DFT results

orthorhombic ordered W<sub>0.5</sub>Mo<sub>0.5</sub>Ge<sub>0.5</sub>Si<sub>1.5</sub> (Amm2), (100) plane strained biaxially by +0.5% by DFT-PBEsol => lattice constant a 4.554 Å, lattice constant b 4.584 Å, lattice constant c 7.948 Å, density 8.740 g/cm³, mean distance to the nearest neighbour 2.609 Å, shortest distance from Si to its first shell of neighbours 2.589 Å
orthorhombic YSc<sub>4</sub>N<sub>5</sub> (yttrium scandium nitride) (Immm), (100) plane strained biaxially by -1% by DFT-PBE => lattice constant a 3.263 Å, lattice constant b 4.570 Å, lattice constant c 16.11 Å, density 4.683 g/cm³, mean distance to the nearest neighbour 2.253 Å, shortest distance from Sc to its first shell of neighbours 2.239 Å
tetragonal intermetallic Fe<sub>2</sub>Co<sub>3</sub>Cu<sub>3</sub> (P4mm), (001) plane strained biaxially by +1.2% by DFT-PBE => lattice constant a 3.668 Å, lattice constant c 6.915 Å, density 8.551 g/cm³, mean distance to the nearest neighbour 2.473 Å, shortest distance from Cu to its first shell of neighbours 2.518 Å, longest distance from Cu to its first shell of neighbours 2.626 Å
monoclinic Bi<sub>3</sub>Ga<sub>2</sub>SbTl<sub>2</sub> (Pm), (001) plane strained biaxially by -1.2% by DFT-PBEsol => lattice constant a 4.387 Å, lattice constant b 4.379 Å, lattice constant c 11.51 Å, density 9.786 g/cm³, mean distance to the nearest neighbour 2.967 Å, shortest distance from Ga to its first shell of neighbours 2.799 Å
Ni3Sn4 (C2/m), -1.5% uniaxial strain along [001] by DFT-PBEsol => lattice constant a 12.16 Å, lattice constant b 4.056 Å, lattice constant c 5.110 Å, density 8.883 g/cm³, mean distance to the nearest neighbour 2.559 Å, shortest distance from Ni to its first shell of neighbours 2.512 Å [measured: Ni3Sn4 (C2/m): a = 12.214, b = 4.06, c = 5.219 Å (diffraction, on the paper's own axes); unstrained Ni3Sn4 (C2/m): density 8.65 g/cm³ (298 K)]
triclinic CuMnO<sub>2</sub> (copper manganese oxide) (P-1), (100) plane strained biaxially by +2.4% by DFT-PBEsol => lattice constant a 2.813 Å, lattice constant b 3.158 Å, lattice constant c 6.009 Å, density 5.472 g/cm³, mean distance to the nearest neighbour 1.863 Å, shortest distance from Cu to its first shell of neighbours 1.847 Å [measured: CuMnO2 (P-1): a = 2.88 Å (2 K, neutron powder diffraction, on the paper's own axes); unstrained CuMnO2 (crednerite, C2/m): density 5380 kg/m³]
monoclinic AlAs<sub>2</sub>Ga<sub>2</sub>P (Pm), (001) plane strained biaxially by -2% by DFT-PBEsol => lattice constant a 6.713 Å, lattice constant b 3.880 Å, lattice constant c 9.788 Å, density 4.523 g/cm³, mean distance to the nearest neighbour 2.383 Å, shortest distance from Al to its first shell of neighbours 2.369 Å
monoclinic In<sub>3</sub>Cu<sub>5</sub>O<sub>4</sub> (indium copper oxide) (Cm), 4.5 GPa by DFT-r2SCAN => lattice constant a 5.812 Å, lattice constant b 6.053 Å, lattice constant c 10.23 Å, density 6.703 g/cm³, mean distance to the nearest neighbour 1.905 Å, shortest distance from Cu to its first shell of neighbours 1.781 Å
tetragonal Pd<sub>5</sub>InP (palladium indium phosphide) (P4/mmm) by DFT-PBE => lattice constant a 3.981 Å, lattice constant c 7.020 Å, density 10.12 g/cm³, mean distance to the nearest neighbour 2.545 Å [measured: a = 3.928, c = 6.917 Å (tetragonal)]
Al2O3 (Pna21) by DFT-PBE => lattice constant a 4.885 Å, lattice constant b 8.397 Å, lattice constant c 9.029 Å, density 3.658 g/cm³, mean distance to the nearest neighbour 1.814 Å, shortest distance from O to its first shell of neighbours 1.758 Å [measured: a = 4.834, b = 8.31, c = 8.935 Å (diffraction, on the paper's own axes), density 3.72 g/cm³ (κ)]
WZ InP, (0001) plane strained biaxially by -1% by DFT-PBEsol => lattice constant a 4.101 Å, lattice constant c 6.838 Å, density 4.861 g/cm³, mean distance to the nearest neighbour 2.525 Å, shortest distance from In to its first shell of neighbours 2.525 Å, longest distance from In to its first shell of neighbours 2.542 Å [measured: InP (P63mc): a = 4.142, c = 6.801 Å (nanostructure, X-ray diffraction); unstrained InP (F-43m): density 4.79 g/cm³ (theoretical density)]
orthorhombic Al<sub>2</sub>As<sub>2</sub>InSb (Imm2), uniaxial strain ∥ [001]: -1% by DFT-r2SCAN => lattice constant a 4.225 Å, lattice constant b 4.254 Å, lattice constant c 17.74 Å, density 4.587 g/cm³, mean distance to the nearest neighbour 2.542 Å, shortest distance from In to its first shell of neighbours 2.635 Å
NbWAl10 (P312), +1% biaxial strain in the (0001) plane by DFT-r2SCAN => lattice constant a 4.955 Å, lattice constant c 8.878 Å, density 4.807 g/cm³, mean distance to the nearest neighbour 2.753 Å, shortest distance from W to its first shell of neighbours 2.739 Å, longest distance from W to its first shell of neighbours 2.861 Å
tetragonal intermetallic CoNiAl (I4mm), uniaxial strain ∥ [110]: +3% by DFT-PBE => lattice constant a 2.897 Å, lattice constant c 8.403 Å, density 6.809 g/cm³, mean distance to the nearest neighbour 2.460 Å, shortest distance from Al to its first shell of neighbours 2.458 Å, longest distance from Al to its first shell of neighbours 2.494 Å
monoclinic YSc<sub>2</sub>InN<sub>4</sub> (yttrium scandium indium nitride) (P2/m), (001) plane strained biaxially by +0.75% by DFT-PBEsol => lattice constant a 5.654 Å, lattice constant b 3.294 Å, lattice constant c 5.668 Å, density 5.856 g/cm³, mean distance to the nearest neighbour 2.279 Å, shortest distance from N to its first shell of neighbours 2.239 Å
orthorhombic intermetallic SmLaRh<sub>2</sub>Pt<sub>2</sub> (Imm2) by DFT-PBEsol => lattice constant a 5.367 Å, lattice constant b 5.406 Å, lattice constant c 7.617 Å, density 13.30 g/cm³, mean distance to the nearest neighbour 2.838 Å, shortest distance from Sm to its first shell of neighbours 3.147 Å